Computed values

| formula | space group | system | experimental value | functional | remark | result |
|---|---|---|---|---|---|---|
| MoAl2 | Cmmm | Cd substituting for Al (site 2 of 3), 1 in 36 | - | DFT (r2SCAN) | - | a 4.014 angstrom; lattice parameter b 12.22 angstrom; unit-cell edge length c 3.698 angstrom; average distance from the impurity site to the 12 nearest atoms 2.813 angstrom; volume change per atom 0.642 % |
| Y2Sc3N5 | - | (100) film, about 10 Å thick ({211} on the underlying cubic axes), with In for the outermost Y | - | DFT (PBEsol) | - | mean nearest-neighbour (NN) spacing 2.159 angstrom; geometric thickness (center to center of the outermost atoms) 7.995 angstrom; nearest-neighbour distance from a substitution site to the rest of the slab 2.175 angstrom |
| VSi3C4 | P3m1 | (11-20) surface, 4.7 Å film | - | DFT (PBE) | - | work function φ 4.84 eV |
| LiCo2O4 | P2/m | neutral Co vacancy (site 1 of 2), 28-atom cell, from the pure elements | - | DFT (PBE) | - | formation energy 3.62 eV |
| Fe2Co3Ni3 | P-4m2 | - | - | DFT (PBEsol) | - | a 3.503 angstrom; unit-cell edge length c 6.895 angstrom |
| Bi2Te3 | R-3m | two-dimensional structure, 2 layers | - | PBE+D3(BJ) | - | mean nearest-neighbour (NN) spacing 3.096 angstrom; geometric thickness (center to center of the outermost atoms) 17.67 angstrom; average interlayer spacing 10.13 angstrom |
| Li2PdAl(110) | F-43m | 6.5 Å film | - | DFT (PBEsol) | - | theoretical band gap Eg 0.00 eV |
| Sc3Ga2AlN6 | Cm | neutral Ga monovacancy (site 2 of 2), 36-atom cell | - | r2SCAN+rVV10 | doubtful | total spin magnetic moment of the cell 3 μ_B |
| CoAl2 | P-3m1 | - | - | DFT (PBEsol) | without LO-TO splitting | highest optical phonon frequency at Γ 346 cm-1 |
| ordered Sn0.4Ge0.6(100) | C2/m | 6.2 Å film, hydrogen-capped | - | vdW-DF-C09 | - | IP 4.79 eV |
| Nb2As3P | C2/m | - | - | DFT (r2SCAN) | doubtful: it includes the strain energy of another functional's geometry | E_f -0.65 eV per atom |
| ordered Hf0.5Zr0.5O2 | I4_1/a | - | - | DFT (r2SCAN) | - | volume per atom 11.1 Å³ per atom |
| corundum-type In2S3 | - | - | volume 21.83 Å³/atom (diffraction) | PET-OMat-S (machine-learned potential) | - | volume per atom 22.9 Å³ per atom |
| NaBi | P4/mmm | - | - | PBE+D3 | - | density of states N(E) averaged over approximately EF ± 0.2 eV 0.383 states/eV per atom; average vF 10.12 10⁵ m/s |
| Ta2VC3 | Immm | - | - | PET-MAD-S 1.6 (machine-learned potential) | - | volume per atom 10.4 Å³ per atom |
| MgSiO3(100) | C2/m | 20.7 Å film | - | DFT (PBEsol) | - | γ_surf 1.13 J/m² |
| ordered MoS1.5Se0.5 | Pm | two-dimensional structure, 1 layer | - | r2SCAN+D3(BJ) | - | mean nearest-neighbour (NN) spacing 2.420 angstrom; geometric thickness (center to center of the outermost atoms) 3.261 angstrom; a 3.204 angstrom; lattice parameter b 5.545 angstrom |
| CrTaO4 | Cmmm | - | CrTaO4 (alloy, P42/mnm): bulk modulus 181 GPa | PET-OMat-S (machine-learned potential) | - | B0 204 GPa |
| ordered Mg0.5Zn0.5O(010) | Cm | 4.9 Å film | - | DFT (PBEsol) | - | γ_surf 1.28 J/m² |
| orthorhombic PtSi(001) | Pnma | 12.0 Å film | - | WC | - | density of states N(E) averaged over approximately EF ± 0.2 eV 0.300 states/eV per atom |
| HfC | P6_3mc | N incorporated on the C sublattice (4-fold site), 1 in 16 | - | DFT (PBE) | doubtful: the moment doesn't fit the electron count, so bands are partly filled on this k-mesh | theoretical width of the largest electronic gap close to EF 0.535 eV; theoretical E_gap (HOMO-LUMO) 0.000 eV |
| Na5C3N6 | Im-3m | - | - | DFT (r2SCAN) | doubtful: the average over energy may be far from the value at the Fermi level itself, and can even change the other way | density of states N(E) averaged over approximately EF ± 0.4 eV 0.360 states/eV per atom |
| CuZn(10-10) | R-3m | 4.5 Å film | - | WC | doubtful: it includes the strain energy of another functional's geometry | γ_surf 1.77 J/m² |
| ZrSb(001) | P2_13 | 11.2 Å film | - | PET-MAD-S 1.6 (machine-learned potential) | - | γ_surf 1.13 J/m² |